Calculated properties

Within rev-vdW-DF2, Sn2S3Te in P3m1 (+2.4% biaxial strain in the (0001) plane) is found to have a density of electronic states g(E) within roughly 0.4 eV on either side of the Fermi level of 0.244 states/eV per atom.

Within PBEsol, ordered Ta0.2Nb0.8As in #12 is found to have a density of electronic states g(E) within roughly 0.2 eV on either side of the Fermi level of 0.585 states/eV per atom.

Within rev-vdW-DF2, PtTiS4 in #10 is found to have a calculated band gap of 0.4 eV.

Within r2SCAN, ordered PdSi0.25Ge0.75 in #6 is found to have a V/N of 16 Å3/atom.

hafnium germanate in #115 was studied in r2SCAN (remark: doubtful), where its hole effective mass mh* harmonically averaged over directions equals 1.624 m_e.

Within PBEsol, RuNbBa2O6 in #225 is found to have a net spin moment of 0.1 Bohr magnetons per atom.

Within PBEsol0, aluminum nitride is found to have a calculated Eg^dir of 6.087 eV. In experiments on it, the band gap is 6.28 eV (hexagonal, 0 K).

A sheet of VHfS4 (uniaxially strained in-plane by +0.8%, normal to a shortest lattice vector) was studied in MACE-MPA-0 (machine-learned potential), where its strain energy per atom equals 0.449 meV atom⁻¹ and its in-plane uniaxial stress (+ tensile, − compressive) equals 0.514 N/m.

Within PET-MAD-S 1.6 (machine-learned potential), titanium mononitride (remark: without LO-TO splitting) is found to have a maximum zone-center phonon frequency (no LO-TO splitting) of 535 cm⁻¹.

Within SevenNet-0 (machine-learned potential), gamma-lithium beryllium silicate (-1.5% biaxial (001) strain at constant perpendicular cell length) is found to have a strain energy per atom of 2.787 meV atom⁻¹ and a half-trace of the in-plane stress tensor (compression negative) of -3.275 GPa.

Within PBE, WTiBi2O8 in #5 is found to have a hole effective mass mh* harmonically averaged over directions of 0.727 m_e.

TiSiC2 in #156 was studied in PET-MAD-S 1.6 (machine-learned potential), where its stiffness matrix element C44 equals 95.53 GPa, its Voigt-Reuss-Hill Poisson ratio ν_VRH equals 0.278, its polycrystalline longitudinal sound velocity equals 9.457 km/s, its transverse acoustic velocity vT in polycrystalline form equals 5.241 km/s and its Debye temperature (elastic) equals 765.3 K.

Within MACE-MPA-0 (machine-learned potential), VGeSi in #99 is found to have a bulk modulus of 145 GPa.

Within WC, W2Mo2S7Se in Pm (-3% uniaxial strain along [010], other dimensions held) is found to have a hole effective mass mh* harmonically averaged over directions of 0.757 m_e.

Within PBE+D3(BJ), WSSe in #164 (under uniaxial strain of +2.4% in the [1-100] direction) is found to have a mean lateral strain ε_lat of -0.389 %.

Within PBE+D3(BJ), ordered In0.5Ga0.5S in #160 is found to have a calculated band gap of 1.0 eV.

NbVS4 in #187 (biaxially strained by -1.2% in the (0001) plane) was studied in rVV10, where its density of electronic states g(E) within roughly 0.2 eV on either side of the Fermi level equals 0.596 states/eV per atom, its spin polarisation near the Fermi level equals -15.98 %, its largest on-site spin moment equals 0.802 μB, its strain energy per atom equals 3.367 meV atom⁻¹ and its half-trace of the in-plane stress tensor (compression negative) equals -2.575 GPa.

titanium in #229 was studied in PBEsol, where its density of electronic states g(E) within roughly 0.2 eV on either side of the Fermi level equals 2.159 states/eV per atom and its Fermi-surface average of vF equals 3.142 10⁵ m/s.

Within r2SCAN, Al2Ga2InN5 in #160 is found to have an electron effective mass of 0.21 m_e.

Within PET-MAD-S 1.6 (machine-learned potential), TiMoSi4 in Amm2 (+3% biaxial strain in the (001) plane) is found to have a V/N of 14 Å3/atom.

Within PBEsol, CoIr3 in #65 (biaxially strained by +0.75% in the (001) plane) is found to have a V/N of 13 Å3/atom.

rock-salt ScN in Fm-3m (+2.4% uniaxial strain along [110]) was studied in WC, where its density of electronic states g(E) within roughly 0.2 eV on either side of the Fermi level equals 0.028 states/eV per atom.

Ag6SbBi in P-6m2 was studied in PBE (remark: doubtful), where its density of electronic states g(E) within roughly 0.2 eV on either side of the Fermi level equals 0.224 states/eV per atom.

Within PBE, Al2Cu3Rh3 in #166 (at 4 GPa) is found to have an a-axis length of 4.229 Å, a c-axis length of 20.59 Å, a theoretical density of 8.642 g/cc, an average nearest-neighbor distance of 2.525 Å, a d_min(Rh–first shell) of 2.462 Å and a maximum first-shell bond length around rhodium of 3.119 Å.

Within PBE, Sm4MnCd in F-43m is found to have a V/N of 28 Å3/atom.

Within HSE06@PBE, WO2F2 in Pmc21 (+2% biaxial strain in the (100) plane, other dimensions held) is found to have a calculated Eg^dir of 4.978 eV.

Within MACE-MPA-0 (machine-learned potential), PbZr2SiO8 in #119 is found to have an E_form of -2.6 eV per atom.

Within PBE, BiNi2Sb in #187 is found to have a V/N of 19 Å3/atom.

Cd6S3Se2Te in P31m was studied in PBE, where its electron effective mass equals 0.08 m_e.

gallium(III) nitride (biaxially strained by +2% in the (0001) plane) was studied in PBEsol, where its ε(0) equals 11. In the lab, unstrained GaN (hexagonal, P63mc) shows a static permittivity of 9 (298 K).

Ga6AgAu in #166 was studied in PBE, where its density of electronic states g(E) within roughly 0.2 eV on either side of the Fermi level equals 0.356 states/eV per atom.

Within HSE06, ZrTiO4 in P2/c (+2% biaxial strain in the (010) plane) is found to have a calculated Eg^dir of 4.497 eV. As measured, unstrained ZrTiO4 (alloy, Pbcn) has a band gap of 3.65 eV (diffuse reflectance at room temperature).